First-principles data

Crystal; Symmetry; System; Functional; Remark; Result; measured
Fe3Co4; No. 166; -; MEAM (force field); -; volume 11.5 Å³/atom; -
PbGe3Si2N8; No. 6; uniaxial [010] strain of -1.2%; PBE; -; "E_strain 2.029 meV atom⁻¹; applied uniaxial stress (σ > 0 for tension) -4.121 GPa"; -
ordered Ba0.5Ca0.5TiO3; No. 123; -; PBEsol; -; incompressibility 182 GPa; -
RuB4; No. 58; -; WC; -; heat of formation -0.06 eV atom⁻¹; -
NiAs-type CrTe; No. 194; ε_biax = -1% in the (0001) plane; BLYP; -; "DOS within ~0.2 eV of EF 0.473 states/eV per atom; Fermi velocity averaged over the Fermi surface 3.503 10⁵ m/s; DOS spin polarization near EF 76.46 %; largest local spin magnetic moment μ_spin 3.814 μ_B; E_strain 1.429 meV atom⁻¹; average in-plane stress (σxx + σyy)/2 (tensile > 0) -0.917 GPa"; unstrained CrTe (NiAs type, P63/mmc): ordered moment 2.45 μB (for Cr)
ordered SrHf0.5Ti0.5O3; No. 25; ε_biax = -2.4% in the (001) plane; PBEsol; -; "E_strain 15.66 meV atom⁻¹; average in-plane stress (σxx + σyy)/2 (tensile > 0) -7.567 GPa"; -
AgAu2Sn; No. 25; uniaxial [010] strain of +3.6%; r2SCAN; -; "a 4.778 angstrom; b-axis length 6.106 angstrom; mass per unit volume 13.51 g/cc; mean nearest-neighbour distance 2.917 angstrom; distance from silver to the closest atom in its first coordination shell 2.906 angstrom; maximum distance from Ag to its first-shell neighbors 3.071 angstrom"; -
SiO2; No. 9; uniaxial [100] strain of -1.5%; PET-OMAD-S (machine-learned potential); -; volume 15.4 Å³/atom; unstrained SiO2 (Cc): volume 14.65 Å³/atom (diffraction)
ZnS; No. 156; ε_biax = -3.6% in the (0001) plane; r2SCAN; -; volume 18.6 Å³/atom; unstrained ZnS (16-layer polytype, P63mc): volume 19.78 Å³/atom (diffraction)
ordered Ge0.25Si0.75O2; No. 71; +4.5% shear deformation between [010] and [100]; PBEsol; -; calculated smallest direct gap 3.794 eV; -
MgZn4S3Se2; R3m; +2.4% uniaxial strain along [1-100], other dimensions held; PET-MAD-S 1.6 (machine-learned potential); -; "E_strain 3.952 meV atom⁻¹; applied uniaxial stress (σ > 0 for tension) 2.451 GPa"; -
MgLa2Ni2; P4/mbm; +2% biaxial strain in the (001) plane; PET-OMAD-S (machine-learned potential); -; volume 21.9 Å³/atom; -
TiSiO4; No. 3; ε_biax = +1.2% in the (001) plane; rigid-ion Morse (force field); -; volume 15.9 Å³/atom; -
TaVO5; No. 107; -; LDA; -; volume 16.7 Å³/atom; TaVO5 (Pnma): volume 16.19 Å³/atom (diffraction)
TaZrSi2; No. 26; -; MACE-MPA-0 (machine-learned potential); -; volume 16.5 Å³/atom; -
Bi; Fm-3m; -; PBEsol+SOC; -; Fermi velocity averaged over the Fermi surface 11.69 10⁵ m/s; -
Pb4PtO6; R-3c; -; r2SCAN; doubtful; harmonic mean of the directional hole effective masses 0.862 m_0; -
calcite-type FeBO3; -; nonmagnetic calculation; r2SCAN; doubtful; energy difference E − E(FM start) 1161 meV per Fe atom; -
YFeNi4Se8; F-43m; at 4.5 GPa; PBE; doubtful; DOS spin polarization near EF 25.45 %; -
GeSb2Se2Te2; -; 2D form, biaxial in-plane strain ε = +1.2%; HSEsol; -; calculated band-gap energy 0.68 eV; -
Ir11Ni; No. 187; +2.4% [1-100] uniaxial strain, lateral dimensions fixed; LDA; -; DOS within ~0.4 eV of EF 1.366 states/eV per atom; -
Na2CeTe2F; No. 65; -; PBE; -; magnetic moment 0.17 Bohr magnetons per atom; -
ordered Hf0.75Zr0.25Se2; No. 71; -; PBE; -; "mass per unit volume 6.576 g/cc; mean nearest-neighbour distance 2.632 angstrom; a 7.659 angstrom; b-axis length 9.106 angstrom; unit cell dimension c 9.112 angstrom; ⟨dNN⟩ (Se site, 3-fold coordination) 2.672 angstrom"; -
tetragonal PdO; P42/mmc; -; TPSS; -; calculated band-gap energy 0.00 eV; optical gap 0.6 eV (298 K, diffuse reflectance)